Calculated properties

| formula | symmetry | system | functional | remark | result | experiment |
|---|---|---|---|---|---|---|
| RuCoIrSi6 | I4mm | - | MACE-MPA-0 (machine-learned potential) | - | shear modulus (Hill average) 30.68 GPa; Young's modulus (Hill average) 86.85 GPa; elastic constant C11 207.1 GPa; elastic constant C12 131.4 GPa; elastic constant C13 168.1 GPa; elastic constant C33 210.3 GPa | - |
| ordered LiTa0.5Nb0.5O3 | P4/m | at a pressure of 1.5 GPa | HSE06@PBE | - | calculated band gap 3.88 eV | - |
| matlockite-type SrFBr | P4/nmm | -2% uniaxial strain along [110] | GGA-PBE | doubtful | hole mass (harmonic mean over directions) 1.508 m_e | - |
| CoPdSi2 | P21 | -1.5% uniaxial strain along [010] | PET-OMat-S (machine-learned potential) | - | energy relative to the unstrained cell 1.085 meV/atom; uniaxial stress, positive in tension -1.976 GPa | - |
| HfZrTiO6 | P3m1 | - | GGA-PBE | - | volume 10.5 Å³ per atom | - |
| ordered In0.4Ga0.6Sb | C2 | - | PBE+D3 | - | formation energy -0.15 eV per atom | - |
| ordered HfW0.5Mo1.5N3 | P3m1 | under uniaxial strain of -1.6% in the [0001] direction | PET-OMAD-S (machine-learned potential) | - | energy relative to the unstrained cell 4.092 meV/atom; uniaxial stress, positive in tension -7.961 GPa | - |
| Pt3Cu3Si2 | Pmmm | - | PET-OMat-S (machine-learned potential) | without LO-TO splitting | highest zone-center phonon frequency 297 cm⁻¹ | - |
| TiSSe | - | isolated sheet | RPBE | - | work function 5.30 eV | - |
| Cr4ZnSiC2 | P-6m2 | (0001) biaxial strain, ε = +1.6% | GGA-PBEsol | - | lattice constant a 2.868 Å; lattice constant c 12.03 Å; density 6.309 g/cm³; mean distance to the nearest neighbour 2.104 Å; shortest distance from C to its first shell of neighbours 1.930 Å; longest distance from C to its first shell of neighbours 1.985 Å | - |
| L12 Ni3Fe | - | - | GGA-PBEsol | doubtful | mean Fermi velocity 3.184 10⁵ m/s | - |
| ordered Sc0.5Ga0.5N | R-3m | +1% biaxial (0001) strain at constant perpendicular cell length | GLLB-SC | - | calculated band gap 3.25 eV | - |
| Al3PAs2 | P3m1 | - | GGA-PBE | - | volume 22.7 Å³ per atom | - |
| ordered PbZr0.5Ti0.5O3 | P4mm | - | LDA+U | doubtful: it relaxed to a cell whose proportions differ from the given one's by over 8% | calculated smallest direct gap 2.201 eV | - |
| Sn3N2P2 | P2_1/m | - | GGA-PBEsol | doubtful | density of states within about 0.4 eV of the Fermi level 0.034 states/eV per atom | - |
| K2TlGaBr6 | Fm-3m | - | HSE06@PBE | - | calculated smallest direct gap 2.637 eV | - |
| Mg3FeSi2O8 | Pmc2_1 | under uniaxial strain of +0.75% in the [010] direction | GGA-PBEsol | - | net magnetic moment 0.29 μB per atom | - |
| ordered NbAs0.25P0.75 | C2 | - | GGA-PBE | - | lattice constant a 4.776 Å; lattice constant b 11.50 Å; lattice constant c 4.776 Å; density 6.830 g/cm³; mean distance to the nearest neighbour 2.548 Å; β of the conventional cell 90.45 ° | - |
| Cd2SeTe | R3m | - | GGA-PBE | - | lowest optical phonon at the zone centre (negative if imaginary) 31.72 cm⁻¹ | - |
| La2GeCl2 | R-3m | - | r2SCAN+D3(BJ) | - | volume 30.6 Å³ per atom | - |
| NaHZnSiO4 | P2_12_12_1 | (100) biaxial strain, ε = +1.5% | PET-OMAD-S (machine-learned potential) | - | volume 11.8 Å³ per atom | - |
| Fe5Ni | C2/m | under uniaxial strain of +2.4% in the [010] direction | GGA-PBE | - | density of states within about 0.2 eV of the Fermi level 0.822 states/eV per atom; spin polarisation near the Fermi level -43.97 %; largest spin moment on one atom 2.596 μB | - |
| bcc Fe | Im-3m | - | GGA-PBEsol | - | density 8.569 g/cm³; mean distance to the nearest neighbour 2.413 Å; lattice constant a 2.787 Å; mean distance from the Fe site to its 8 nearest neighbours 2.413 Å | density 7897 kg/m³ (293 K, pure), a = 2.87 Å (α) |
| BaCoS2 | P4/nmm | - | revPBE | - | net magnetic moment 0.05 μB per atom | - |
| RuCo4Ni2 | Cm | +1.6% biaxial strain in the (010) plane, other dimensions held | GGA-PBEsol | doubtful | energy relative to the unstrained cell 8.194 meV/atom | - |
| h-BN | P6_3/mmc | (0001) biaxial strain, ε = +2% | GFN1-xTB (tight binding) | doubtful | hole mass (harmonic mean over directions) 1.297 m_e | - |
| GeZnTe2 | I4/mcm | - | GGA-PBEsol | - | volume 24.8 Å³ per atom | - |
| HfO2 | P42/nmc | +1% uniaxial strain along [001] | GGA-PBE | - | volume 11.4 Å³ per atom | unstrained HfO2 (P21/c): volume 11.53 Å³/atom (diffraction) |
| InGa3Se2S2 | P3m1 | +3% biaxial strain in the (0001) plane, other dimensions held | HSE06@PBE | - | calculated smallest direct gap 1.119 eV | - |
| PbZnBiCl | P-6m2 | (0001) biaxial strain, ε = -2% | rev-vdW-DF2 | - | lattice constant a 3.446 Å; lattice constant c 20.86 Å; density 8.002 g/cm³; mean distance to the nearest neighbour 2.866 Å; shortest distance from Zn to its first shell of neighbours 2.331 Å; longest distance from Zn to its first shell of neighbours 2.437 Å | - |
| ordered Ge0.5Sn0.5Br2 | P4/nmm | - | rVV10 | - | volume 38.2 Å³ per atom | - |
| SrCuSb | F-43m | - | PBE+D3 | doubtful | shear modulus (Hill average) 18.85 GPa; Young's modulus (Hill average) 50.80 GPa; elastic constant C11 115.1 GPa; elastic constant C12 25.75 GPa; elastic constant C44 9.64 GPa; Poisson's ratio (Hill average) 0.348 | SrCuSb (P63/mmc): shear modulus 35 GPa (polycrystal, 99% dense, 295 K, sing-around ultrasonics), Young's modulus 85 GPa (polycrystal, 99% dense, 295 K, sing-around ultrasonics) |